DFT results

crystal  space group  system  theory  result  observed
barium fluoride  P4/nmm, tetragonal  -  PBE  density 5.16 g/cm³; energy above competing phases 76 meV/atom; cohesive energy 5.22 eV/atom  BaF2 (Fm-3m): cohesive energy = 366.7 kcal/mol; BaF2 (fluorite, Fm-3m): density = 4.89 g/cm³ (single crystal)
sodium selenate  Fd-3m, cubic  -  r²SCAN  net moment 0.0 μB per atom  -
SrSeO4  I41/a  -  PBE  calculated band gap 3.5 eV  -
La13Ni2Zn4  Immm  -  r²SCAN  net moment 0.0 μB per atom  -
Be2ZnN2  P42/nmc, tetragonal  -  r²SCAN  net moment 0.0 μB per atom  -
Ni4YSi2  P42/mnm, tetragonal  non-spin-polarized  r²SCAN  bulk modulus 167 GPa  -
Os5NiNb2  Pmmn, orthorhombic  -  r²SCAN  volume 15 Å³ per atom  -
vanadium antimonate  I41md, tetragonal  -  r2SCANh  band gap by r2SCANh 1.36 eV; excess of the least direct gap over the band gap by r2SCANh 0.61 eV  -
TiAgGdO4  Pnma, orthorhombic  -  r2SCAN+U  energy of formation -2.8 eV per atom  -
Ra2YNbO6  Fm-3m  -  r2SCANh  net moment 0.0 μB per atom  -
KNaHgTe2  P2/m  -  r²SCAN  net moment 0.0 μB per atom  -
Ga2NiSc  Cmcm, orthorhombic  -  r²SCAN  bulk modulus 119 GPa  -
Cr2V3B12  R-3m, rhombohedral  -  r²SCAN  volume 8 Å³ per atom  -
cesium sodium gadolinium chloride double perovskite  -  -  PBE  energy of formation -2.2 eV per atom  formation enthalpy = -2380 kJ/mol (ideal cryolite (elpasolite), cubic, single crystal, 298 K, solution calorimetry with thermochemical cycle)
SbAsS2F2  Pmc21, orthorhombic  -  r2SCAN+D4  volume 20 Å³ per atom  -
NiLuAs  P63/mmc, hexagonal  -  r²SCAN  energy of formation -1.1 eV per atom  -
VCo2B6  P6/mmm  -  r²SCAN  density 5.58 g/cm³; energy above competing phases 225 meV/atom; cohesive energy 5.87 eV/atom; states at Fermi level 0.49 per eV per atom  -
Fe3Mn4CaO12  Im-3, cubic  -  r²SCAN  energy of formation -2.0 eV per atom  -
TaFe2RbS4  Cm, monoclinic  -  r2SCAN+rVV10  spin polarisation of a current along its best direction 0.0 %; largest altermagnetic splitting 0.00 eV; mean altermagnetic splitting 0.000 eV; lead of the best altermagnetic order over the best other -4.7 meV per magnetic atom  -
AgTiF6  P21/c  -  r²SCAN  energy of formation -2.7 eV per atom  -
CaCl2  Fm-3m  -  r2SCAN+rVV10  density 2.49 g/cm³; energy above competing phases 41 meV/atom; cohesive energy 4.38 eV/atom  CaCl2 (Pnnm): cohesive energy = 291.5 kcal/mol, or 4.214 eV per atom; CaCl2 (hydrophilite, Pnnm): density = 2.152 g/cm³ (288 K)
layered cesium antimony iodide  -  -  r2SCAN+rVV10  net moment 0.0 μB per atom  -
KAgO2  Cmcm  -  r2SCAN+rVV10  calculated gap's slope with the logarithm of the volume 0.58 eV; gap's slope with pressure -27.1 meV per GPa; calculated least direct gap's slope with the logarithm of the volume 0.44 eV  -
aluminum metaphosphate  R32, rhombohedral  -  r2SCAN+rVV10  calculated band gap 6.7 eV  -
CrMgRb2Cl6  Cmmm, orthorhombic  -  r2SCAN+rVV10  calculated band gap 0.0 eV  -
Mn2NaP2  P-3m1, trigonal  -  r²SCAN  volume 19 Å³ per atom  -
Ni4CoTh  P-6m2, hexagonal  -  r²SCAN  energy of formation -0.3 eV per atom  -
tetragonal barium peroxide  -  -  PBE  volume 17 Å³ per atom  volume = 16.52 Å³/atom (diffraction)
Hf2BiKO6  R3, rhombohedral  -  r2SCAN+rVV10  energy of formation -2.9 eV per atom  -
Ag2AuIn5Bi  I-4m2  -  r²SCAN  energy of formation -0.1 eV per atom  -
TaAlMg2O6  R3, rhombohedral  -  r²SCAN  calculated band gap 5.1 eV  -
Fe2ThP2  I4/mmm, tetragonal  -  r²SCAN  largest atomic moment 0.91 μB; magnetisation 0.00 T; size of the spin polarisation at Fermi level 0.0 %; lead of parallel spins over the best other order -154 meV per magnetic atom  -